Calculations on Zn2SnSe4 [P-42m] with HSE06 yield a computed largest E_g near the Fermi energy of 1.355 eV and a computed electronic gap between occupied and empty levels of 1.355 eV.
With sX-LDA, we obtain for La2Hf3O9 [I23] a computed largest E_g near the Fermi energy of 4.157 eV and a computed electronic gap between occupied and empty levels of 4.157 eV.
Calculations on CdIn5Al6N12 [Amm2] (close pair) with HSE06 yield a computed largest E_g near the Fermi energy of 1.473 eV.
In experiments on undoped SrTiO3 (I4/mcm), the band gap is 3.2 eV (single crystal, 4.2 K, spectroscopic ellipsometry). With HSE06, we obtain for substitutional Bi on the Ti site in tetragonal SrTiO3 [I4/mcm] (1 in every 8 substituted) a computed largest E_g near the Fermi energy of 1.606 eV and a computed electronic gap between occupied and empty levels of 0.000 eV.
Experimentally, undoped YVO3 (orthorhombic distorted perovskite, Pnma) has a band gap of 1.6 eV (single crystal, spectroscopic ellipsometry). With HSE06, we obtain for substitutional Ba on the Y site in orthorhombic YVO3 (with 25% barium) (remark: doubtful) a computed largest E_g near the Fermi energy of 0.581 eV.
Calculations on substitutional Pt on the Tl site (site 1 of 2) in Tl2HgGeBr6 [R3] (1 in every 6 substituted) with PBEsol (remark: doubtful) yield a computed largest E_g near the Fermi energy of 0.513 eV.
With rVV10, we obtain for Mo4SSe3Te4 [P1] (remark: doubtful: it relaxed to a cell whose proportions differ from the given one's by over 8%) a computed largest E_g near the Fermi energy of 0.460 eV and a computed electronic gap between occupied and empty levels of 0.460 eV.
With PBEsol, we obtain for substitutional In on the Pb site in Ra2PbTeO6 [Fm-3m] (1 in every 4 substituted) a computed largest E_g near the Fermi energy of 0.832 eV and a computed electronic gap between occupied and empty levels of 0.000 eV.
In the lab, Mg2SiO4 (forsterite, Pnma) shows an optical gap of 7.5 eV (single crystal, onset of absorption, possibly excitonic, band gap may be higher, optical transmission). Calculations on spinel Mg2SiO4 with mBJ yield a computed largest E_g near the Fermi energy of 7.104 eV and a computed electronic gap between occupied and empty levels of 7.104 eV.
Calculations on a neutral Cr-on-La antisite in LaCrF6 [Fm-3m] (32 atoms/cell) with LDA (remark: doubtful) yield a computed largest E_g near the Fermi energy of 0.646 eV and a computed electronic gap between occupied and empty levels of 0.618 eV.
Calculations on a neutral Y monovacancy in Na2YTlBr6 [R3] (40 atoms/cell) with PBEsol yield a computed largest E_g near the Fermi energy of 2.732 eV and a computed electronic gap between occupied and empty levels of 0.000 eV.
With MS0, we obtain for substitutional Ba on the Ra site in Ra2YOsO6 [Fm-3m] (1 in every 8 substituted) (remark: not the ground state) a computed largest E_g near the Fermi energy of 0.361 eV and a computed electronic gap between occupied and empty levels of 0.361 eV.
With HISS, we obtain for substitutional O on the F site in K3H2F [Immm] (1 in every 5 substituted) (remark: doubtful) a computed largest E_g near the Fermi energy of 3.075 eV.
With DD-r2SCANH, we obtain for Cd2Zn3S2Se3 [Cm] a computed largest E_g near the Fermi energy of 2.031 eV and a computed electronic gap between occupied and empty levels of 2.031 eV.
Calculations on Nb2AsP [Pc] with HSE06 yield a computed largest E_g near the Fermi energy of 0.312 eV.
With r2SCAN, we obtain for a neutral H interstitial defect in TlMnAlF6 [P312] (27 atoms/cell) a computed largest E_g near the Fermi energy of 1.816 eV and a computed electronic gap between occupied and empty levels of 1.395 eV.
With PBEsol, we obtain for substitutional Re on the Si site in wurtzite-stannite MgCu2SiSe4 (1 in every 4 substituted) (remark: doubtful) a computed largest E_g near the Fermi energy of 0.424 eV.
In experiments on undoped ZnSnAs2 (I-42d), the band gap is 0.7 eV (polycrystal, thermal gap from Arrhenius slope of high-temperature conductivity). Calculations on substitutional W on the Zn site in chalcopyrite ZnSnAs2 (1 in every 8 substituted) with CAM-B3LYP yield a computed largest E_g near the Fermi energy of 2.002 eV and a computed electronic gap between occupied and empty levels of 2.002 eV.
In experiments on undoped LiCuIn2Se4 (alloy, I-42d), the band gap is 1.5 eV. With HSE06, we obtain for a neutral In monovacancy in LiCuIn2Se4 [I-42m] (32 atoms/cell) a computed largest E_g near the Fermi energy of 0.696 eV, a computed electronic gap between occupied and empty levels of 0.253 eV, a total magnetic moment per cell of 3 Bohr magnetons and a largest atomic spin magnetic moment of 0.292 Bohr magnetons.
Measurements on undoped CaF2 (fluorite, Fm-3m) find a band gap of 12.2 eV (low temperature). Calculations on substitutional O on the F site in CaF2 [Fm-3m] (with 12.5% oxygen) with LDA (remark: doubtful: the cell's symmetry or starting geometry may have kept it from a lower structure) yield a computed largest E_g near the Fermi energy of 5.844 eV and a computed electronic gap between occupied and empty levels of 0.000 eV.
In experiments on WO3 (phase not stated), the band gap is 2.8 eV (orthorhombic). Calculations on WO3 [Pbcm] with HSE06 yield a computed largest E_g near the Fermi energy of 2.684 eV and a computed electronic gap between occupied and empty levels of 2.684 eV.
With PBEsol, we obtain for Ga3P2As [P3m1] a computed largest E_g near the Fermi energy of 0.873 eV and a computed electronic gap between occupied and empty levels of 0.873 eV.
In experiments on undoped SrSnO3 (perovskite, Pnma), the optical gap is 4.06 eV. Calculations on substitutional Fe on the Sn site in orthorhombic SrSnO3 [Pnma] (1 in every 8 substituted) with HSE06 yield a computed largest E_g near the Fermi energy of 1.639 eV, a computed electronic gap between occupied and empty levels of 1.243 eV, a total magnetic moment per cell of 4 Bohr magnetons and a largest atomic spin magnetic moment of 3.510 Bohr magnetons.
With r2SCAN+SOC, we obtain for Cu substituting for Mg in MgHg3S4 [P-43m] (1 in 4) a computed largest E_g near the Fermi energy of 0.396 eV and a computed electronic gap between occupied and empty levels of 0.000 eV.